Hf3 N8 Si3 (space group Pm, No. 6) | PW91 (remark: doubtful) | mean electron effective mass: 0.56 m_e
Ge2 Sc2 Te5 (space group P-3m1, No. 164) | rev-vdW-DF2 (remark: doubtful) | hole mass (harmonic mean over directions): 0.643 m_e
Mg4 Mn1 O5 (space group R-3m, No. 166) | GGA-PBE | net magnetic moment: 0.50 μB/atom
Ge3Si3N8 (space group P-6), +2% uniaxial strain along [0001] | PET-OMat-S (machine-learned potential) | volume: 11.8 Å³/atom
Ca1 Cr2 O5 Sr1 (space group Pmmm, No. 47) | PET-OMat-S (machine-learned potential) (remark: not the ground state) | lowest optical phonon at the zone centre (negative if imaginary): -121.5 cm⁻¹
Hf1 O6 Ru1 Sr2 (space group I4/m, No. 87), +2% biaxial strain in the (100) plane | PW91 | density of states within about 0.2 eV of the Fermi level: 0.286 states/eV per atom | spin polarisation near the Fermi level: -99.11 % | largest spin moment on one atom: 1.338 μB
Co2GeSi (space group Pmn21) | WC | net magnetic moment: 0.14 μB/atom
Ba1 O9 Sn1 Sr2 Ti2 (space group P3m1, No. 156) | GGA-PBE | volume: 13.0 Å³/atom
Li6 S8 Si1 W1 (space group P-42m, No. 111) | PET-OMAD-S (machine-learned potential) | volume: 26.4 Å³/atom
Mo3 S8 Ta1 (space group P-6m2, No. 187), +1.5% biaxial strain in the (0001) plane | PBE+D3(BJ) | volume: 18.1 Å³/atom
Mg2 S1 Se1 (space group P3m1, No. 156) | r²SCAN (remark: without LO-TO splitting) | highest zone-center phonon frequency: 334 cm-1
Ge7 Pb3 Sn2 (space group P3m1, No. 156) | r2SCAN+rVV10 (remark: doubtful: it includes the strain energy of another functional's geometry) | formation energy: 0.23 eV/atom
Hf3 O8 Ti1 (space group P-4m2, No. 115) | GGA-PBE | mean electron effective mass: 1.32 m_e
hcp Re | GGA-PBE (remark: without LO-TO splitting) | highest zone-center phonon frequency: 111 cm-1
Hf1 O8 Zr3 (space group P-4m2, No. 115) | revTPSS (remark: doubtful: it includes the strain energy of another functional's geometry) | formation energy: -3.46 eV/atom
Fe1 Mn1 Ni6 (space group P4/mmm, No. 123), +3% uniaxial strain along [001] | r²SCAN | net magnetic moment: 1.32 μB/atom
Fe7 Ir1 (space group P-6m2, No. 187), at 4 GPa | r²SCAN | calculated band gap: 0.00 eV
Cd1 Mn1 S2 (space group R3m, No. 160) | GGA-PBE (remark: not the ground state) | lattice constant a: 4.092 Å | lattice constant c: 19.91 Å | density: 3.995 g/cm³ | mean distance to the nearest neighbour: 2.455 Å
Li2BiAsF12 (space group P-1) | r²SCAN | calculated smallest direct gap: 4.152 eV
stannite-type CuZn2GaS4, +1.5% uniaxial strain along [001], other dimensions held | GGA-PBEsol | calculated smallest direct gap: 1.239 eV
LiTaO3 (space group P4/mbm) | HSE06@PBE | calculated band gap: 4.17 eV; vs lab value: LiTaO3 (R3c): band gap 4.8 eV
WMoSi4 (space group I41/amd) | GGA-PBE | density of states within about 0.4 eV of the Fermi level: 0.121 states/eV per atom
S2 Zr1, nanosheet | rSCAN | electron affinity: 5.29 eV
trigonal Se (space group P3221) | r2SCAN+D3(BJ) (remark: doubtful: it relaxed to a cell whose proportions differ from the given one's by over 8%) | volume: 27.0 Å³/atom; vs lab value: volume 26.10 Å³/atom (diffraction)
Ag1 Co1 Ge4 Ni2 (space group Pm, No. 6) | GGA-PBE | density of states within about 0.2 eV of the Fermi level: 0.345 states/eV per atom
Ge1 Si7 (space group R3m, No. 160), +3% uniaxial strain along [0001] | GGA-PBE | hole mass (harmonic mean over directions): 0.200 m_e
Hf2N2O (space group P-3m1) | r²SCAN | density: 11.36 g/cm³ | mean distance to the nearest neighbour: 2.151 Å | lattice constant a: 3.489 Å | lattice constant c: 5.561 Å | mean distance from the O site to its 12 nearest neighbours: 2.641 Å
Ga1 S1 (space group R3m, No. 160), +3.6% uniaxial strain along [0001] | r2SCAN+D3(BJ) | calculated band gap: 2.08 eV; vs lab value: Ga1 S1 (3-layer polytype, R3m): band gap 2.53 eV (nanostructure, optical)
TiSiC2 (space group P3m1) | GGA-PBEsol | lattice constant a: 3.241 Å | lattice constant c: 5.057 Å | density: 3.609 g/cm³ | mean distance to the nearest neighbour: 1.913 Å | shortest distance from C to its first shell of neighbours: 1.881 Å | longest distance from C to its first shell of neighbours: 2.109 Å
diamond (C), at 1.5 GPa | r2SCAN+rVV10 | volume: 5.6 Å³/atom; vs lab value: C (Fd-3m) at ambient pressure: volume 5.67 Å³/atom (313 K, diffraction)
cassiterite (SnO2) | GGA-PBE | elastic constant C44: 84.43 GPa | Poisson's ratio (Hill average): 0.289 | longitudinal speed of sound in a polycrystal: 6.546 km/s | transverse speed of sound in a polycrystal: 3.565 km/s | elastic Debye temperature: 508.6 K; vs lab value: C44 103.1 GPa (cassiterite (rutile structure), 298 K), Poisson's ratio 0.29 (298 K), longitudinal speed of sound 7.02 km/s (rutile), transverse speed of sound 3.4 km/s (cassiterite, mean value for mineral), Debye temperature 563 K (rutile)
Hf1 N4 Nb3 (space group C2/c, No. 15) | GGA-PBEsol (remark: doubtful: it includes the strain energy of another functional's geometry) | energy relative to the Imm2 order: -6.425 meV/atom